First-principles data

Measurements on HfSiO4 (I41/amd) find a formation enthalpy of -2050 kJ/mol (powder, 298 K, drop solution calorimetry). When HfSiO4 (space group P-6m2) is calculated with GGA-PBEsol, the formation enthalpy is -3.04 eV per atom. We ran PBE+D3(BJ) on TaMo3S8 (space group P-6m2) (+4.5% biaxial strain in the (0001) plane) and found that its (0001) out-of-plane strain is -1.234 %. When WSTe (space group R3m) (+0.75% shear strain between [0001] and [1-100]) is calculated with PBE0@PBE, the calculated electronic band gap is 1.50 eV. We ran GGA-PBE on FeNiB (space group Ima2) (at 8 GPa) and found that its near-Fermi-level density of states (DOS, window half-width ≈ 0.2 eV) is 0.770 states/eV per atom, its spin polarisation of the electronic states near the Fermi level is -32.11 % and its maximum spin magnetic moment on a single atom is 1.791 μ_B. We ran DFT-LDA on ScTiN2 (space group P4/mmm) (at 5 GPa) and found that its lowest zone-centre optic mode frequency (negative when imaginary) is 297.8 cm^-1. When ordered InSe0.5S0.5 (space group R3m) is calculated with DFT-LDA, the average volume per atom is 26.3 Å³/atom. We ran GLLB-SC on Cs2Se (space group P63/mmc) (at 0.5 GPa) and found that its orientationally averaged effective hole mass (harmonic average) is 1.138 mₑ. When ordered In0.25Ga0.75Te (space group P3m1) is calculated with HSE06@PBE, the calculated electronic band gap is 0.63 eV. When a nanosheet of SnI2 is calculated with HSE06@PBE, the electron affinity χ is 3.51 eV. When RePtS4 (space group P2/m) is calculated with PBE+D3(BJ), the calculated density is 8.090 g cm⁻³, the mean distance to the closest neighbouring atom is 2.380 Å, the lattice constant a is 4.992 Å, the b lattice parameter is 3.316 Å, the unit-cell parameter c is 6.323 Å and the conventional-cell β is 92.24 degrees. As measured, Si3N4 (P63/m) at ambient pressure has a highest zone-centre phonon of 1047 cm⁻¹ (Raman). When gamma-Si3N4 (at 3 GPa) is calculated with GGA-PBEsol (remark: without LO-TO splitting), the highest-frequency Γ mode without LO–TO splitting is 967 cm^-1. We ran DFT-LDA on NaInF4 (space group R-3m) and found that its GH is 32.44 GPa, its isotropic Young's modulus in the Voigt–Reuss–Hill (VRH) scheme is 85.38 GPa, its c11 is 139.2 GPa, its c12 is 75.86 GPa and its c13 is 47.98 GPa. When Mg3P (space group Pm-3m) is calculated with PET-OMAD-S (machine-learned potential) (remark: without LO-TO splitting), the highest-frequency Γ mode without LO–TO splitting is 319 cm^-1. When GaSc5N6 (space group P-6m2) is calculated with PET-OMat-S (machine-learned potential), the bulk modulus K is 157 GPa. We ran GGA-PBE on MgCr4O8 (space group F-43m) (+1% biaxial strain in the (001) plane, other dimensions held) and found that its near-Fermi-level density of states (DOS, window half-width ≈ 0.4 eV) is 0.503 states/eV per atom, its spin polarisation of the electronic states near the Fermi level is 99.96 %, its maximum spin magnetic moment on a single atom is 2.096 μ_B, its E_strain is 1.965 meV/atom and its average in-plane stress (tensile positive) is 2.860 GPa. When dhcp Co is calculated with r²SCAN, the lowest zone-centre optic mode frequency (negative when imaginary) is 104.2 cm^-1.